With DFT-PBEsol, we obtain for Mg₅Zn₃S₈ [Pm, monoclinic] a volume of 21.3 Å³ per atom.
With rev-vdW-DF2, we obtain for W₃MoS₂Se₄Te₂ [P3m1, trigonal] a volume of 21.0 Å³ per atom.
When C6H14N2 (P21/c) is measured, the volume is 8.56 Å³/atom (170 K, diffraction). With r2SCAN+D3(BJ), we obtain for C₆H₁₄N₂ [P2₁/c, monoclinic] a volume of 7.5 Å³ per atom.
Experiment gives CaFCl (P4/nmm) a volume of 17.23 Å³/atom (diffraction). Calculations on rorisite (CaFCl) [P4/nmm, tetragonal] with PET-OMAD-S (machine-learned potential) yield a volume of 16.7 Å³ per atom.
Calculations on V₂Au [C2/m, monoclinic] (+1% biaxial strain in the (100) plane) with DFT-HSE06 yield a volume of 14.7 Å³ per atom.
With PET-OMAD-S+D3(BJ) (machine-learned potential), we obtain for InGeS₃ [P3̄1m, trigonal] a volume of 20.8 Å³ per atom.
With rev-vdW-DF2, we obtain for strontium astatide [P3̄m1, trigonal] a volume of 48.2 Å³ per atom.
Calculations on Cu₅Co₇ [P3m1, trigonal] with DFT-PBEsol yield a volume of 10.8 Å³ per atom.
Experiment gives Mo2B (I4/mcm) a volume of 12.15 Å³/atom (diffraction). Calculations on CuAl2-type dimolybdenum boride with DFT (LDA) yield a volume of 11.8 Å³ per atom.
With PBE0, we obtain for AgCuCdSiSe4 [I-4] a volume of 24.2 Å³ per atom.
Experimentally, MoB (I41/amd) at ambient pressure has a volume of 10.23 Å³/atom (diffraction). With r2SCAN+SOC, we obtain for alpha-molybdenum monoboride (at 4 GPa) a volume of 10.2 Å³ per atom.
Calculations on rubidium hexafluoroiridate(V) [R3̄m, rhombohedral] with DFT-PBEsol yield a volume of 16.5 Å³ per atom.